Al1 Gd2 Mg3 (R-3m); r2SCAN meta-GGA; maximum on-site magnetic moment 7.55 Bohr magnetons; saturation magnetization 0.00 T; absolute value of the spin polarization at E_F 0.0 %; energy of the lowest non-ferromagnetic order relative to the ferromagnetic state -16 meV per magnetic atom
Mg2 O6 Ru1 Sc1 (Pc); r2SCAN meta-GGA; maximum on-site magnetic moment 1.50 Bohr magnetons; saturation magnetization 0.00 T; energy of the lowest non-ferromagnetic order relative to the ferromagnetic state -15.6 meV per magnetic atom
Fe2 O6 Rb3 (P1); r²SCAN+U; maximum on-site magnetic moment 3.06 Bohr magnetons; saturation magnetization 0.06 T; energy of the lowest non-ferromagnetic order relative to the ferromagnetic state -30 meV per magnetic atom
Ba1 Cs2 Eu1 I6 (P3); DFT (PBE); maximum on-site magnetic moment 6.92 Bohr magnetons; saturation magnetization 0.13 T; energy of the lowest non-ferromagnetic order relative to the ferromagnetic state 0.0 meV per magnetic atom
Cr4 Cu1 In1 S8 (F-43m); r2SCAN meta-GGA; maximum on-site magnetic moment 2.74 Bohr magnetons; saturation magnetization 0.00 T; energy of the lowest non-ferromagnetic order relative to the ferromagnetic state -4 meV per magnetic atom; vs expt.: ordered moment = 2.54 μB (A-site ordered spinel (breathing pyrochlore), for Cr, 2 K, powder neutron diffraction)
Cl6 Mn1 Na2 (R-3); r2SCAN meta-GGA; maximum on-site magnetic moment 2.91 Bohr magnetons; saturation magnetization 0.00 T; energy of the lowest non-ferromagnetic order relative to the ferromagnetic state 0.0 meV per magnetic atom
Al1 Cd1 Gd1 O6 Ti1 (Pc); r²SCAN+U (remark: the magnetic order is undecided); maximum on-site magnetic moment 6.86 Bohr magnetons; saturation magnetization 0.76 T; energy of the lowest non-ferromagnetic order relative to the ferromagnetic state 0.0 meV per magnetic atom
Al1 Co1 Fe4 O8 (R3m); r²SCAN+U; maximum on-site magnetic moment 3.99 Bohr magnetons; saturation magnetization 0.63 T; energy of the lowest non-ferromagnetic order relative to the ferromagnetic state -83 meV per magnetic atom
cubic Laves phase LuCo2 (Fd-3m); r2SCAN meta-GGA; maximum on-site magnetic moment 1.53 Bohr magnetons; saturation magnetization 0.59 T; absolute value of the spin polarization at E_F 67 %; energy of the lowest non-ferromagnetic order relative to the ferromagnetic state 63.3 meV per magnetic atom
La2MgFeO6 (C2/m); r²SCAN+U; maximum on-site magnetic moment 3.31 Bohr magnetons; saturation magnetization 0.00 T; energy of the lowest non-ferromagnetic order relative to the ferromagnetic state -4 meV per magnetic atom
Fe4 Li5 Na3 O12 (C2); r²SCAN+U (remark: the magnetic order is undecided); maximum on-site magnetic moment 3.96 Bohr magnetons; saturation magnetization 0.21 T; energy of the lowest non-ferromagnetic order relative to the ferromagnetic state -5 meV per magnetic atom
Eu1 H8 Tc1 (Amm2); r2SCAN meta-GGA; maximum on-site magnetic moment 6.62 Bohr magnetons; saturation magnetization 0.10 T; absolute value of the spin polarization at E_F 6 %; energy of the lowest non-ferromagnetic order relative to the ferromagnetic state -26 meV per magnetic atom